Simulation summary

r2SCAN+rVV10 run on cinnabar (HgS) [P3221], (10-10) surface finished: E_vac − E_VBM = 6.02 eV; vs expt.: HgS (phase not stated): ionisation energy = 5.9 eV (photoelectric threshold)
DFT (r2SCAN) run on LaF₃ [P6₃/mmc], (0001) face finished: E_vac − E_VBM = 8.84 eV; vs expt.: LaF3 (P-3c1): ionisation energy = 11.7 eV (film, ultraviolet photoemission threshold)
r2SCAN+rVV10 run on beta-Ba₂TiO₄, (001) face finished: E_vac − E_VBM = 4.59 eV
DFT (r2SCAN) run on ordered Mg₀.₅Zn₀.₅O [I-42d], (110) face finished: E_vac − E_VBM = 5.77 eV
DFT (r2SCAN) run on Ca₂LaAgF₈ [P4/mmm], (111) face finished: E_vac − E_VBM = 6.03 eV
r2SCAN+rVV10 run on RbSbBrF3 [P-1], (1-10) surface finished: E_vac − E_VBM = 6.34 eV
r2SCAN+rVV10 run on CuHgInTe₃ [Cm], (010) face finished: E_vac − E_VBM = 4.87 eV
DFT (r2SCAN) run on Ag₆Si₂O₇ [P2/c], (010) face finished: E_vac − E_VBM = 6.03 eV
r2SCAN+rVV10 run on AuAlTe₂ [Ibam], (010) face finished: E_vac − E_VBM = 5.29 eV
r2SCAN+rVV10 run on KSbS₂ [P2₁/c], (011) face finished: E_vac − E_VBM = 4.65 eV
r2SCAN+rVV10 run on CdIn2Se4 [P-3m1], (0001) surface finished: E_vac − E_VBM = 4.84 eV
DFT (r2SCAN) run on ZnBeTe₂ [P-4m2], (112) face finished: E_vac − E_VBM = 5.45 eV
DFT (r2SCAN) run on In₂SiO₅ [C2/c], (10-1) face finished: E_vac − E_VBM = 7.41 eV
r2SCAN+rVV10 run on CaF₂ [Pnma], (011) face finished: E_vac − E_VBM = 8.38 eV; vs expt.: CaF2 (Fm-3m): ionisation energy = 11.96 eV (printed as work function, Fermi energy plus half the gap)
DFT (r2SCAN) run on Li2BeSiS4 [I-4], (100) surface finished: E_vac − E_VBM = 6.62 eV
r2SCAN+D4 run on Sb₂AsS₂ [C2/m], (20-1) face finished: E_vac − E_VBM = 4.51 eV
DFT (r2SCAN) run on BaTeO₄ [Pbcn], (010) face finished: E_vac − E_VBM = 5.33 eV
DFT (r2SCAN) run on K₂AgP [Cmcm], (100) face finished: E_vac − E_VBM = 1.90 eV
DFT (r2SCAN) run on Ba3Ti2O7 [Fmm2], (010) surface finished: E_vac − E_VBM = 3.38 eV
r2SCAN+U run on SrNi₂(AsO₄)₂ [R-3], (0001) face finished: E_vac − E_VBM = 5.78 eV
r2SCAN+rVV10 run on NaBiSe₂ [R-3m], (10-14) face finished: E_vac − E_VBM = 5.03 eV
DFT (r2SCAN) run on B₆P [R-3m], (10-11) face finished: E_vac − E_VBM = 6.06 eV
DFT (r2SCAN) run on MgSnP2 [I-42d], (110) surface finished: E_vac − E_VBM = 5.67 eV
r2SCAN+rVV10 run on ZnInAsTe [R3m], (11-20) face finished: E_vac − E_VBM = 5.26 eV
DFT (r2SCAN) run on CaMg2P2 [P-3m1], (10-11) surface finished: E_vac − E_VBM = 4.00 eV
r2SCAN+rVV10 run on CaBi2Te4 [R-3m], (0001) surface finished: E_vac − E_VBM = 5.76 eV
DFT (r2SCAN) run on BaMg2Cl6 [P-31m], (10-11) surface finished: E_vac − E_VBM = 7.58 eV
DFT (r2SCAN) run on MgHgO2 [R-3m], (01-12) surface finished: E_vac − E_VBM = 6.55 eV
r2SCAN+rVV10 run on Rb₂PtAs₂ [Cmcm], (010) face finished: E_vac − E_VBM = 1.44 eV
DFT (r2SCAN) run on Cs₂Na₂IrO₄ [C2/m], (11-1) face finished: E_vac − E_VBM = 2.08 eV
r2SCAN+rVV10 run on Bi2GeTe4 [R-3m], (0001) surface finished: E_vac − E_VBM = 5.40 eV
DFT (r2SCAN) run on Zn₂Sn₂SbP₃ [P222₁], (010) face finished: E_vac − E_VBM = 5.02 eV